Computed values

InGaBP$_{3}$ (Cm) | MACE-MPA-0 (machine-learned potential) | G$_{H}$: 29.43 GPa | VRH Young's modulus: 78.25 GPa
Ni$_{2}$OSe (R$\bar{3}$m) | PET-OMat-S (machine-learned potential) | G$_{H}$: 46.40 GPa | VRH Young's modulus: 120.1 GPa | C11: 146.1 GPa | C12: 87.58 GPa | C13: 53.10 GPa | C33: 193.3 GPa
ThHf$_{2}$O$_{6}$ (C2/m) | MACE-MPA-0 (machine-learned potential) | G$_{H}$: 60.46 GPa | VRH Young's modulus: 157.6 GPa | Voigt-Reuss-Hill Poisson ratio ν$_{VRH}$: 0.304 | longitudinal wave speed c$_{L}$ in a polycrystal: 5.032 km/s | S-wave velocity of the polycrystalline material: 2.672 km/s | Debye temperature from elastic wave velocities: 361.1 K
AgMo$_{3}$ (P4/mmm) | EAM (force field) (remark: doubtful: it relaxed to a cell whose proportions differ from the given one's by over 8%) | G$_{H}$: 94.08 GPa | VRH Young's modulus: 245.5 GPa | C11: 349.5 GPa | C12: 151.6 GPa | C13: 155.3 GPa | C33: 274.6 GPa
rock-salt SnS (Fm-3m) | rev-vdW-DF2 | G$_{H}$: 32.28 GPa | VRH Young's modulus: 81.56 GPa | ΔE (vs. Pnma phase): 34.50 meV/atom | Voigt-Reuss-Hill Poisson ratio ν$_{VRH}$: 0.263 | longitudinal wave speed c$_{L}$ in a polycrystal: 4.438 km/s | S-wave velocity of the polycrystalline material: 2.515 km/s [expt.: SnS (Pnma): shear modulus = 23.1 GPa (at room temperature, from the speeds of sound, on a sintered polycrystal), Young's modulus = 39.6 GPa (ultrasonic pulse echo), Poisson's ratio = 0.251 (polycrystal, 97% dense, ultrasonic longitudinal and transverse speeds), longitudinal speed of sound = 3715 m/s, or 3.715 km/s (ultrasonic pulse echo), transverse speed of sound = 1701 m/s (ultrasonic pulse echo)]
Mg4HfSnO8 (P2/m) | MACE-MPA-0 (machine-learned potential) | G$_{H}$: 79.11 GPa | VRH Young's modulus: 200.4 GPa | Voigt-Reuss-Hill Poisson ratio ν$_{VRH}$: 0.267 | longitudinal wave speed c$_{L}$ in a polycrystal: 6.829 km/s | S-wave velocity of the polycrystalline material: 3.851 km/s | Debye temperature from elastic wave velocities: 563.2 K
Li$_{6}$PtPb$_{2}$ (P$\bar{6}$2m) | MACE-MPA-0 (machine-learned potential) | G$_{H}$: 13.46 GPa | VRH Young's modulus: 35.07 GPa | C11: 54.36 GPa | C12: 15.42 GPa | C13: 16.24 GPa | C33: 63.39 GPa
Ga$_{4}$P$_{2}$AsSb (Pm), at the lattice parameters of In$_{4}$P$_{2}$AsSb | PET-OMat-S+D3(BJ) (machine-learned potential) | G$_{H}$: 29.08 GPa | VRH Young's modulus: 57.88 GPa | Voigt-Reuss-Hill Poisson ratio ν$_{VRH}$: -0.005 | longitudinal wave speed c$_{L}$ in a polycrystal: 3.852 km/s | S-wave velocity of the polycrystalline material: 2.731 km/s | Debye temperature from elastic wave velocities: 288.1 K